rock-salt HfN (Fm-3m) (at 6 GPa) was studied in PET-OMAD-S (machine-learned potential), where its volume equals 11.1 Å³ per atom. As measured, HfN (Fm-3m) at ambient pressure has a volume of 11.53 Å³/atom (diffraction). zinc-blende aluminum arsenide (uniaxial strain ε = -2.4% along [110]) was studied in PET-OMAD-S (machine-learned potential), where its energy relative to the unstrained cell equals 4.298 meV/atom and its uniaxial stress, positive in tension equals -2.483 GPa. Within DFT-r2SCAN, TiMoN (P3m1) is found to have a lowest optical phonon at the zone centre (negative if imaginary) of 182.4 cm⁻¹, a resistivity from phonons at 300 K (in the basal plane) of 21.09 μΩ cm, a resistivity from phonons at 300 K (along c) of 17.30 μΩ cm, an electron-phonon coupling constant λ of 0.458 and an electrons' mean free path at 300 K of 5.890 nm. perovskite potassium magnesium fluoride (Pm-3m) was studied in DFT-PBE, where its Poisson's ratio (Hill average) equals 0.234, its longitudinal speed of sound in a polycrystal equals 6.423 km/s, its transverse speed of sound in a polycrystal equals 3.786 km/s and its elastic Debye temperature equals 527.3 K. In experiments on it, the Poisson's ratio is 0.234 (perovskite, single crystal, 298 K, Hill average of single-crystal constants, ultrasonic pulse), the longitudinal speed of sound is 6.683 km/s (cubic perovskite, 298 K, Hill average of single-crystal elastic constants, ultrasonic pulse), the transverse speed of sound is 3.938 km/s (perovskite, single crystal, 298 K, Hill average of single-crystal constants, ultrasonic pulse) and the Debye temperature is 547 K (295 K, from elastic constants, from the room-temperature average sound velocity listed by Poirier). ZrPtGe (F-43m) was studied in PET-OMAD-S (machine-learned potential), where its bulk modulus equals 149 GPa. rock-salt ZnO (Fm-3m) was studied in rigid-ion Morse (force field), where its volume equals 9.1 Å³ per atom. Experiment gives ZnO (P63mc) a volume of 11.90 Å³/atom (293 K, diffraction). Within PBE+D3(BJ), 1T-tin disulfide (-1.5% biaxial strain in (0001), no Poisson relaxation) is found to have an electron effective mass of 0.36 electron masses. Within DFT-PBEsol, MgZnO2 (P-4m2) ((100)-plane biaxial strain: -2%) is found to have a lattice constant c of 4.391 Å, a density of 4.370 g/cm³, a mean distance to the nearest neighbour of 1.955 Å, a shortest distance from Mg to its first shell of neighbours of 1.949 Å, a longest distance from Mg to its first shell of neighbours of 1.957 Å and a strain normal to the (100) plane of 1.841 %.